DFT results

According to r²SCAN, Ba₃ThZr₂O₉ (P321, #150) has a computed band gap of 4.16 eV.

At the HSE06 level, Li₂CdO₂ (Fdd2, #43) shows a computed band gap of 3.19 eV.

According to r²SCAN, disodium oxide (Na₂O) (Pnma, #62) has a computed band gap of 2.68 eV.

At the HSE06 level, YZnAsTe (P3m1) shows a computed band gap of 0.93 eV.

At the HSE06 level, CaIn₂Se₄ (R3̄m, #166) shows a computed band gap of 0.88 eV.

At the r²SCAN+U level, BaSrVO₄ (Cmcm, #63) shows a computed band gap of 1.02 eV.

At the HSE06 level, Na₃ScZrSe₅ (Cm, #8) shows a computed band gap of 1.46 eV.

According to r²SCAN, La2NiSb2 (P63/mmc) has a computed band gap of 0.00 eV.

At the HSE06 level, CaVSiO₅ (Cc, #9) shows a computed band gap of 2.71 eV.

According to HSE06, actinium tribromide (AcBr₃) (P6₃/m, #176) has a computed band gap of 5.20 eV.

According to HSE06, ordered Ga₀.₅Al₀.₅Te (P6̄m2, #187) has a computed band gap of 1.26 eV.

According to HSE06, Rh₃Tl₄Bi₂ (I4/mcm, #140) has a computed band gap of 0.00 eV.

According to HSE06, RbBiCd2Se4 (P-3m1) has a computed band gap of 1.53 eV.

At the HSE06 level, LiAg₂VO₄ (Pc, #7) shows a computed band gap of 3.09 eV.

At the r²SCAN level, ZnMo6Se8 (R-3) shows a computed band gap of 0.00 eV.

According to HSE06, Hf₂GeO₆ (C2/c, #15) has a computed band gap of 4.98 eV.

According to PBE, LaPtIn₂ (Cmcm, #63) has a computed band gap of 0.00 eV.

At the r²SCAN+rVV10 level, Na2NiO2 (C2/m) shows a computed band gap of 1.34 eV.

According to HSE06, Ca3VN3 (Cmcm) has a computed band gap of 1.90 eV.

At the HSE06 level, Cs₂KMoF₆ (Fm3̄m, #225) shows a computed band gap of 4.40 eV.

At the HSE06 level, Ba₃In₂O₅Cl₂ (I4/mmm, #139) shows a computed band gap of 3.01 eV.

At the r²SCAN level, TiFeAs (I4/mmm, #139) shows a computed band gap of 0.00 eV.

According to HSE06, RhTeI (P3m1, #156) has a computed band gap of 1.16 eV.

At the HSE06 level, SrAlSiH (P3m1, #156) shows a computed band gap of 1.12 eV. As measured, it has an optical gap of 0.63 eV (at an unstated temperature, by optical absorption).

According to HSE06, GeAs₂Te₄ (R3m, #160) has a computed band gap of 0.00 eV.

According to r²SCAN+rVV10, KNiTe₃ (P6₃/mmc, #194) has a computed band gap of 0.00 eV.

According to r²SCAN+rVV10, Ba₄PI₄F (I222, #23) has a computed band gap of 1.30 eV.

At the HSE06 with spin-orbit coupling level, PbSb2Te4 (R-3m) shows a computed band gap of 0.32 eV.

According to DD-r²SCANH with spin-orbit coupling, lead indium niobate (Pb₂InNbO₆) (R3, #146) has a computed band gap of 4.14 eV.

At the HSE06 level, MgBe₃V₈O₂₄ (P1, #1) shows a computed band gap of 4.27 eV.

At the HSE06 level, Ba₂Cu₂H₅Br (P6₃/mmc, #194) shows a computed band gap of 3.28 eV.

According to r²SCAN, Hf2MnFe4Pt (Fd-3m) has a computed band gap of 0.00 eV.